Simulation summary

Crystal	Space group	System	Functional	Result	experimental value
Gd$_2$CCl	R$\bar{3}$m, no. 166	-	DFT-r2SCAN	mass density 7.41 g/cm^3; cohesive energy per atom 5.52 eV per atom; density of states at the Fermi level 0.24 per eV per atom	-
caesium metaarsenite	Pbcm, no. 57	-	r2SCAN+rVV10	mass density 4.64 g/cm^3; ΔE vs. competing phases -10 meV/atom; cohesive energy per atom 4.06 eV per atom	-
PbAuSe$_3$	I4/mcm, no. 140	-	r2SCAN+rVV10	mass density 8.48 g/cm^3; ΔE vs. competing phases 104 meV/atom; cohesive energy per atom 3.20 eV per atom; density of states at the Fermi level 0.03 per eV per atom	-
Bi2MgS4	C2/m	-	r2SCAN+rVV10	mass density 5.27 g/cm^3; ΔE vs. competing phases 22 meV/atom; cohesive energy per atom 3.52 eV per atom	-
strontium thioaluminate	C222, no. 21	-	r2SCAN+rVV10	mass density 2.74 g/cm^3; cohesive energy per atom 4.72 eV per atom	-
cubic SrF2	Fm-3m	-	r2SCAN+rVV10	mass density 4.36 g/cm^3; ΔE vs. competing phases -860 meV/atom; cohesive energy per atom 5.52 eV per atom	density = 4.277 g/cm³ (fluorite, 298 K, X-ray), cohesive energy = 368.3 kcal/mol
Ba2NiSi	P-6m2	-	DFT-r2SCAN	mass density 5.03 g/cm^3; cohesive energy per atom 3.66 eV per atom; density of states at the Fermi level 0.741 per eV per atom	-
Tl$_2$TiO$_3$	Cmcm, no. 63	-	r2SCAN+rVV10	mass density 8.04 g/cm^3; ΔE vs. competing phases 47 meV/atom; cohesive energy per atom 5.07 eV per atom	-
CaLaRh$_2$Ge$_2$	Pmma, no. 51	-	DFT-r2SCAN	mass density 6.97 g/cm^3; ΔE vs. competing phases 54 meV/atom; cohesive energy per atom 4.98 eV per atom; density of states at the Fermi level 0.49 per eV per atom	-
TiSnO$_4$	I4$_1$md, no. 109	-	DFT-r2SCAN	mass density 5.66 g/cm^3; ΔE vs. competing phases 49 meV/atom; cohesive energy per atom 5.74 eV per atom	-
Zr$_5$SiSb$_3$	P6$_3$/mcm, no. 193	nonmagnetic calculation	DFT-r2SCAN	mass density 7.47 g/cm^3; cohesive energy per atom 5.42 eV per atom; density of states at the Fermi level 0.42 per eV per atom	-
ScTiN$_2$	Fd$\bar{3}$m, no. 227	-	DFT-r2SCAN	mass density 4.87 g/cm^3; ΔE vs. competing phases -2 meV/atom; cohesive energy per atom 6.64 eV per atom; density of states at the Fermi level 0.30 per eV per atom	-
Ag2 Au1 Te2 Tl1	C2/m, monoclinic	-	r2SCAN+rVV10	mass density 9.16 g/cm^3; ΔE vs. competing phases 30 meV/atom; cohesive energy per atom 3.05 eV per atom	-
YBS$_3$	Pna2$_1$, no. 33	-	r2SCAN+rVV10	mass density 3.43 g/cm^3; ΔE vs. competing phases 4 meV/atom; cohesive energy per atom 5.42 eV per atom	-
La$_2$PCl$_2$	R$\bar{3}$m, no. 166	-	vdW-DF3-opt2	mass density 4.44 g/cm^3; density of states at the Fermi level 0.344 per eV per atom	-
ScSeI	Pmmn, no. 59	-	rev-vdW-DF2	mass density 4.55 g/cm^3; ΔE vs. competing phases -1 meV/atom	-
BaLa$_3$Te$_4$	Pm$\bar{3}$m, no. 221	-	r2SCAN+rVV10	mass density 6.22 g/cm^3; ΔE vs. competing phases 57 meV/atom; cohesive energy per atom 4.97 eV per atom; density of states at the Fermi level 0.56 per eV per atom	-
LiCu$_2$I$_3$	Imm2, no. 44	-	r2SCAN+rVV10	mass density 5.04 g/cm^3; ΔE vs. competing phases 32 meV/atom; cohesive energy per atom 2.93 eV per atom	-
EuCu	Pm$\bar{3}$m, no. 221	-	DFT-r2SCAN	mass density 7.64 g/cm^3; ΔE vs. competing phases 77 meV/atom; cohesive energy per atom 3.08 eV per atom; density of states at the Fermi level 1.02 per eV per atom	-
La$_2$ThBi$_3$	I4/mmm, no. 139	-	r2SCAN+rVV10	mass density 8.92 g/cm^3; cohesive energy per atom 4.89 eV per atom; density of states at the Fermi level 0.39 per eV per atom	-
halite (table salt)	-	-	DFT-r2SCAN	mass density 2.20 g/cm^3; ΔE vs. competing phases -504 meV/atom; cohesive energy per atom 3.28 eV per atom	density = 2.16 g/cm³ (face-centred cubic), cohesive energy = 3.34 eV per atom (with the zero-point energy taken out)
BeB$_2$S$_4$	I$\bar{4}$, no. 82	-	DFT-r2SCAN	mass density 2.66 g/cm^3; cohesive energy per atom 4.67 eV per atom	-
PaGeSe	I4/mmm, no. 139	-	r2SCAN+rVV10	mass density 9.73 g/cm^3; ΔE vs. competing phases -82 meV/atom; cohesive energy per atom 5.70 eV per atom; density of states at the Fermi level 0.86 per eV per atom	-
ScNi	Pnma, no. 62	nonmagnetic calculation	DFT-r2SCAN	mass density 5.28 g/cm^3; cohesive energy per atom 4.79 eV per atom; density of states at the Fermi level 0.694 per eV per atom	-